First-principles data

monoclinic ScMoO2 (C2/c)
functional: r²SCAN+U
volume: 14.0 Å^3/atom

tetragonal Sc10Al4O3 (I4/mmm)
functional: DFT-r2SCAN
volume: 17.9 Å^3/atom

orthorhombic Fe2Ir (Cmcm)
functional: DFT-r2SCAN
volume: 13.0 Å^3/atom

rhombohedral Ba4O3 (R-3m)
functional: DFT-r2SCAN
volume: 26.2 Å^3/atom

Zr3WN6 (Ia-3)
functional: r²SCAN+rVV10
volume: 12.4 Å^3/atom

tetragonal Cd2SnSiP4 (I-4)
functional: DFT-r2SCAN
volume: 23.3 Å^3/atom

HgWN2 (P63/mmc)
functional: DFT-r2SCAN
volume: 12.7 Å^3/atom

B2 PdBe (Pm-3m)
functional: DFT-r2SCAN
volume: 11.1 Å^3/atom
observed: volume 11.13 Å³/atom (diffraction)

monoclinic Na2Cu2HfS4 (C2/m)
functional: DFT-HSE06
volume: 18.6 Å^3/atom

RbBiZnTe3 (Cmcm)
functional: r²SCAN+rVV10
volume: 34.5 Å^3/atom

padmaite (BiPdSe)
functional: DFT-r2SCAN
volume: 22.9 Å^3/atom

MgCrO4 (C2/m)
functional: DFT-HSE06
volume: 12.4 Å^3/atom
observed: volume 12.47 Å³/atom (diffraction)

BaMg2Ga2N4 (Cm)
functional: DFT-HSE06
volume: 13.3 Å^3/atom

tetragonal Zn2HfO4 (P4_122)
functional: r²SCAN0
volume: 11.6 Å^3/atom

rhombohedral YO (R-3m)
functional: DFT-r2SCAN
volume: 18.1 Å^3/atom

tetragonal ZnIn2SnSb4 (I-42m)
functional: HSE06+D3
volume: 31.7 Å^3/atom

triclinic MgAg5Au4 (P-1)
functional: DFT-r2SCAN
volume: 17.4 Å^3/atom

1T-TiTe2
functional: vdW-DF3-opt2
volume: 26.3 Å^3/atom
observed: volume 26.76 Å³/atom (diffraction)

Er5Al (P-62m)
functional: r²SCAN+rVV10
volume: 27.0 Å^3/atom

Ti3Co2Ga3 (P4/mmm)
functional: DFT-r2SCAN
volume: 14.1 Å^3/atom

trigonal CaI2 (P-3m1)
functional: rev-vdW-DF2
volume: 39.9 Å^3/atom

tetragonal AgCuAl2S4 (I-42m)
functional: r²SCAN+rVV10
volume: 19.5 Å^3/atom

rhombohedral PtTe (R-3m)
functional: optB86b-vdW
volume: 23.1 Å^3/atom
observed: volume 22.65 Å³/atom (diffraction)

orthorhombic ErZn2 (Imma)
functional: DFT-r2SCAN
volume: 19.1 Å^3/atom